r²SCAN gives cubic PdSi2 [Fm-3m, #225] (lattice fixed to that of NiSi2) (remark: without LO-TO splitting) a highest optical phonon frequency at Γ of 396 1/cm.
GGA-PBEsol gives chalcopyrite ZnSnAs2 (-2.4% strain applied along the [001] axis) (remark: doubtful: differences from other cells or methods may come from unequal k-meshes, smearings or other settings; without LO-TO splitting) a highest optical phonon frequency at Γ of 240 1/cm.
GGA-PBEsol predicts that AgCuGa2Te3S [Cm] (+3% biaxial strain in the (001) plane) (remark: without LO-TO splitting) has a highest optical phonon frequency at Γ of 297 1/cm.
MACE-MPA-0 (machine-learned potential) gives C15 NbCr2 [Fd-3m] (+1.5% biaxial strain in the (001) plane, other dimensions held) (remark: without LO-TO splitting) a highest optical phonon frequency at Γ of 286 1/cm.
GGA-PBEsol gives monoclinic ordered In0.5Al0.5Te [Cc, #9] (remark: without LO-TO splitting) a highest optical phonon frequency at Γ of 321 1/cm.
r²SCAN gives monoclinic Ba3SrMg2S6 [Cm, #8] (remark: without LO-TO splitting) a highest optical phonon frequency at Γ of 312 1/cm.
MACE-MPA-0 (machine-learned potential) gives Pt2AuAl [P4/mmm] (on the lattice of Pt2CuAl) (remark: without LO-TO splitting) a highest optical phonon frequency at Γ of 264 1/cm.
HSE06 predicts that tetragonal ZnO [P42/mmc, #131] (remark: without LO-TO splitting) has a highest optical phonon frequency at Γ of 649 1/cm. When ZnO (P63mc) is measured, the highest zone-centre phonon is 551.7 cm⁻¹ (single crystal, 10 K, inelastic neutron scattering).
LDA predicts that AsTe3 [P4/mmm] (remark: without LO-TO splitting) has a highest optical phonon frequency at Γ of 178 1/cm.
GGA-PBEsol gives LiNbO2 [P63/mmc] (-1% biaxial strain in the (10-10) plane) (remark: without LO-TO splitting) a highest optical phonon frequency at Γ of 713 1/cm.